DFT results

We ran rVV10 on TiMoS4 in Pm and found that its DOS within ~0.4 eV of EF is 0.621 states/eV per atom.

When AgAuS2 in C2/m is calculated with r²SCAN+D3(BJ), the ΔHf is -0.2 eV/atom.

When Cu2ZrAs2 in P-3m1 is calculated with HSE06 (remark: without LO-TO splitting), the maximum zone-center phonon frequency (no LO-TO splitting) is 225 1/cm.

When GaAl2N3 in P3m1 (-1% uniaxial strain along [0001]) is calculated with r2SCAN, the mean atomic volume is 11 A^3/atom.

When K2Na2ZrS3Se in Cm is calculated with PET-OMat-S (machine-learned potential), the compression modulus is 16 GPa.

We ran TPSS on NbPd5Zn in P4/mmm and found that its theoretical band gap Eg is 0.0 eV.

Measurements on unstrained AlP (F-43m) find a band gap of 2.5 eV. When zinc blende AlP ([110], [001] shear strain component = +3%) is calculated with HSE06, the theoretical band gap Eg is 2.2 eV.

We ran r2SCAN on BeZn3Te4 in R3m ([1-100], [0001] shear strain component = +4.5%) (remark: without LO-TO splitting) and found that its maximum zone-center phonon frequency (no LO-TO splitting) is 463 1/cm.

When ScInN2 in R-3m (at 4 GPa) is calculated with LDA, the mean atomic volume is 11 A^3/atom.

We ran PET-MAD-S 1.6+D3(BJ) (machine-learned potential) on CsRbF2 in P4/mmm and found that its elastic tensor component C44 is 3.75 GPa and its VRH Poisson's ratio is 0.341.

We ran MACE-MPA-0 (machine-learned potential) on Mg3Cu2In in P4/mmm and found that its Voigt–Reuss–Hill shear modulus is 23.20 GPa, its aggregate Young's modulus Y (VRH) is 60.14 GPa, its elastic tensor component C11 is 77.00 GPa, its elastic tensor component C12 is 38.72 GPa, its elastic tensor component C13 is 38.90 GPa and its elastic tensor component C33 is 58.87 GPa.

As measured, AgGaSe2 (I-42d) at ambient pressure has a band gap of 1.8 eV. When chalcopyrite AgGaSe2 in I-42d (at 6 gigapascals) is calculated with HSE06, the theoretical min. direct gap is 1.640 eV.

When NbRh2Zn in Fmmm is calculated with r²SCAN+SOC, the theoretical band gap Eg is 0.0 eV.

We ran PBEsol on Cu2AgAu in P2/m and found that its aggregate shear-wave velocity VS is 1.830 km s⁻¹ and its θD from elastic constants is 253.0 K.

We ran PBEsol on K2ThSnSeS3 in Pm (remark: without LO-TO splitting) and found that its maximum zone-center phonon frequency (no LO-TO splitting) is 275 1/cm.

We ran MACE-MPA-0 (machine-learned potential) on Mo4GaGe in P4/mmm and found that its Voigt–Reuss–Hill shear modulus is 78.33 GPa, its aggregate Young's modulus Y (VRH) is 210.2 GPa, its elastic tensor component C11 is 295.1 GPa, its elastic tensor component C12 is 180.0 GPa, its elastic tensor component C13 is 185.1 GPa and its elastic tensor component C33 is 307.8 GPa.

We ran r2SCAN on K2PdS2 in Cmc2_1 (remark: doubtful) and found that its direction-averaged hole mass mh (harmonic mean) is 1.574 m₀.

When ZrWS2Te2 in P3m1 is calculated with LDA, the DOS within ~0.2 eV of EF is 0.534 states/eV per atom.

When ZnInGaTe4 in I-4 is calculated with MACE-MPA-0 (machine-learned potential), the elastic tensor component C44 is 21.69 GPa, the VRH Poisson's ratio is 0.276, the isotropic aggregate VP is 3.104 km s⁻¹, the aggregate shear-wave velocity VS is 1.728 km s⁻¹ and the θD from elastic constants is 178.2 K.

When RbGeSbI6 in P312 is calculated with PBEsol, the ΔHf is -0.8 eV/atom.

When In2Ga3N5 in I-4m2 is calculated with PBEsol (remark: without LO-TO splitting), the maximum zone-center phonon frequency (no LO-TO splitting) is 650 1/cm.

When PdIn in Pm-3m (+2.25% uniaxial strain along [111], other dimensions held) is calculated with r2SCAN, the frequency of the lowest Γ-point optical mode (negative values denote imaginary frequencies) is 118.0 1/cm.

We ran PET-OMAD-S (machine-learned potential) on GaAl5N4P2 in P3m1 and found that its elastic tensor component C44 is 63.13 GPa, its VRH Poisson's ratio is 0.293, its empirically predicted hardness HV is 9.963 GPa, its isotropic aggregate VP is 8.178 km s⁻¹, its aggregate shear-wave velocity VS is 4.426 km s⁻¹ and its θD from elastic constants is 621.4 K.

When CaSnN2 in I-42d is calculated with LDA (remark: doubtful: the cell is unstable against strain in DFT), the elastic tensor component C11 is 249.3 GPa, the elastic tensor component C12 is 69.02 GPa, the elastic tensor component C13 is 85.88 GPa, the elastic tensor component C33 is 73.26 GPa and the elastic tensor component C44 is 67.11 GPa.